DFT results

In the lab, SnS (Pnma) shows a volume of 24.54 Å³/atom (diffraction). When herzenbergite (SnS) is calculated with MACE-MPA-0 (a learned potential that was trained on PBE), at its own relaxed structure and not DFT's, the cell volume per atom is 26.1 Å3/atom.
When MgSiO3 (R-3) is measured, the volume is 8.75 Å³/atom (diffraction). We ran LDA on MgSiO$_{3}$ ilmenite and found that its cell volume per atom is 8.6 Å3/atom.
In the lab, Na2MnGe2Se6 (I4/mcm) shows a volume of 26.19 Å³/atom (153 K, diffraction). When Na$_{2}$MnGe$_{2}$Se$_{6}$ [I4/mcm] is calculated with PBEsol, the cell volume per atom is 25.4 Å3/atom.
We ran LAK on CdI2-type VCl$_{2}$ and found that its cell volume per atom is 22.4 Å3/atom.
In the lab, CaBr2 (Pnnm) shows a volume of 32.74 Å³/atom (diffraction). We ran PBE on orthorhombic CaBr$_{2}$ and found that its cell volume per atom is 34.0 Å3/atom.
Experimentally, CsI (Pm-3m) has a volume of 47.62 Å³/atom (diffraction). When CsCl-type CsI is calculated with revTPSS, the cell volume per atom is 49.1 Å3/atom.
In the lab, NaNO2 (Imm2) shows a volume of 13.00 Å³/atom (30 K, diffraction). When ferroelectric NaNO$_{2}$ is calculated with revPBE, the cell volume per atom is 15.3 Å3/atom.
Experiment gives CuSe (P63/mmc) a volume of 19.31 Å³/atom (diffraction). When klockmannite CuSe [P6$_{3}$/mmc] is calculated with PBEsol, the cell volume per atom is 19.4 Å3/atom.
In experiments on Ag8SnSe6 (Pmn21), the volume is 22.80 Å³/atom (diffraction). We ran r2SCAN on β-Ag$_{8}$SnSe$_{6}$ (remark: it relaxed far from the starting structure) and found that its cell volume per atom is 23.3 Å3/atom.
Experimentally, MgFe2O4 (P4122) has a volume of 9.98 Å³/atom (diffraction). When MgFe2O4 [Imma] is calculated with r2SCAN+rVV10, the cell volume per atom is 10.3 Å3/atom.
In the lab, Ni3V2O8 (Cmce) shows a volume of 10.65 Å³/atom (diffraction). We ran PBE+U on Ni3V2O8 [Cmce] and found that its cell volume per atom is 11.2 Å3/atom.
When Cs2ZnGe3S8 (P21/c) is measured, the volume is 27.55 Å³/atom (293 K, diffraction). When Cs$_{2}$ZnGe$_{3}$S$_{8}$ [P2$_{1}$/c] is calculated with AM05, the cell volume per atom is 30.2 Å3/atom.
In experiments on GaMo4S8 (F-43m), the volume is 17.77 Å³/atom (diffraction). When GaMo4S8 [F-43m] is calculated with SCAN, the cell volume per atom is 18.0 Å3/atom.
When HoB2 (P6/mmm) is measured, the volume is 11.85 Å³/atom (diffraction). We ran r2SCAN+D3 on AlB2-type HoB$_{2}$ and found that its cell volume per atom is 11.7 Å3/atom.
When CsCl-type TiCo is calculated with r2SCAN+D3, the cell volume per atom is 13.1 Å3/atom.
In the lab, NaBiO3 (R-3) shows a volume of 14.31 Å³/atom (diffraction). When ilmenite NaBiO3 [R-3] is calculated with BLYP, the cell volume per atom is 15.6 Å3/atom.
When BeBr2 (Ibam) is measured, the volume is 26.77 Å³/atom (diffraction). When BeBr2 [Ibam] is calculated with HSE06, the cell volume per atom is 35.3 Å3/atom.
In the lab, Ag2MoI4O14 (C2/c) shows a volume of 14.80 Å³/atom (293 K, diffraction). We ran RPBE on Ag$_{2}$MoI$_{4}$O$_{14}$ [C2/c] (remark: it relaxed far from the starting structure) and found that its cell volume per atom is 21.3 Å3/atom.
Measurements on WOF4 (C2/m) find a volume of 14.86 Å³/atom (diffraction). We ran r2SCAN+D3 on WOF$_{4}$ [P-1] (remark: D3 may have made this false) and found that its cell volume per atom is 14.0 Å3/atom.
In experiments on V3Ge (Pm-3n), the volume is 13.69 Å³/atom (diffraction). We ran RPBE on A15 V$_{3}$Ge [Pm-3n] and found that its cell volume per atom is 13.8 Å3/atom.
Measurements on BaTiSi3O9 (P-6c2) find a volume of 13.31 Å³/atom (diffraction). We ran vdW-DF-cx on BaTiSi3O9 [P-6c2] and found that its cell volume per atom is 13.4 Å3/atom.
When WCl6 (R-3) is measured, the volume is 25.50 Å³/atom (diffraction). We ran BEEF-vdW on α-WCl$_{6}$ and found that its cell volume per atom is 30.3 Å3/atom.
We ran r2SCAN+D4 on chalcopyrite CuAlTe$_{2}$ and found that its cell volume per atom is 27.1 Å3/atom.
Experimentally, CuAl2O4 (Fd-3m) has a volume of 9.33 Å³/atom (diffraction). When CuAl2O4 [Fd-3m] is calculated with r2SCAN+rVV10, the cell volume per atom is 9.3 Å3/atom.